Computed values

- KFeO2 (space group Pbca): DFT-r2SCAN (remark: in its own antiferromagnetic order) net magnetic moment μ 0.00 μB/atom
- Ba2GdInTe5 (space group Cmc21): DFT-PBE (remark: in its own antiferromagnetic order) net magnetic moment μ 0.00 μB/atom
- CsCl-type HoRh: r²SCAN0 (remark: 4f moments left out) net magnetic moment μ 0.07 μB/atom
- LiCa3OsO6 (space group R-3c): HSEsol (remark: in its own antiferromagnetic order) net magnetic moment μ 0.00 μB/atom
- hexagonal CrH (space group P63/mmc): RPBE net magnetic moment μ 0.00 μB/atom
- CdCl2-type CoCl2 (space group R-3m): DFT-PBE (remark: in its own antiferromagnetic order) net magnetic moment μ 0.00 μB/atom
- CrF2 (space group P21/c): OFR2 (remark: in its own antiferromagnetic order) net magnetic moment μ 0.00 μB/atom
- spinel CdCr2S4 (space group Fd-3m): r²SCAN+D3 (remark: D3 may have made this false) net magnetic moment μ 0.86 μB/atom [experiment: saturation moment per atom = 0.8571 μB]
- blue bronze K3Mo10O30: BLYP net magnetic moment μ 0.00 μB/atom
- GdN (space group Fm-3m): vdW-DF3-opt2 net magnetic moment μ 3.50 μB/atom [experiment: saturation moment per atom = 3.3 μB (0 K)]
- FeO (space group Fm-3m): AM05 (remark: in its own antiferromagnetic order) net magnetic moment μ 0.00 μB/atom
- rocksalt UO: revPBE+D3 (remark: in its own antiferromagnetic order) net magnetic moment μ 0.00 μB/atom